| formula | system | lab value | theory | ionization potential (IP) [eV] |
|---|---|---|---|---|
| monoclinic dicopper tin trisulfide (010) | 17.5 Å slab | Cu2SnS3 (Cc): ionisation energy = 5.18 eV (powder, photoemission yield spectroscopy) | PW91 | 4.84 |